Simulation summary

| Crystal | Space group | System | Theory | Result | expt. |
|---|---|---|---|---|---|
| W24Mo7Sb | Fm-3m | (311) surface | DFT (r2SCAN) | specific surface energy 3.58 J m-2 | - |
| SnGeSe₂ | #26 | - | r2SCAN+rVV10 | mass per unit volume 5.72 g/cm³; E_compound − E_competing phases 22 meV/atom; crystal binding energy relative to isolated atoms 3.55 eV per atom | - |
| PdBi | Cmc21 | - | DFT (r2SCAN) | V/N 21.4 Å³ per atom | volume 20.90 Å³/atom (diffraction) |
| chalcopyrite MgSiAs₂ | - | - | r2SCAN, quasi-harmonic to first order | mean linear thermal expansion coefficient at room temperature from r2SCAN 5.0 ppm/K; average linear thermal expansion coefficient from 300 to 1000 K calculated with r2SCAN 5.8 ppm/K; average Grüneisen parameter at room temperature (r2SCAN) 0.61; r2SCAN thermal pressure coefficient at room temperature 0.95 MPa/K | - |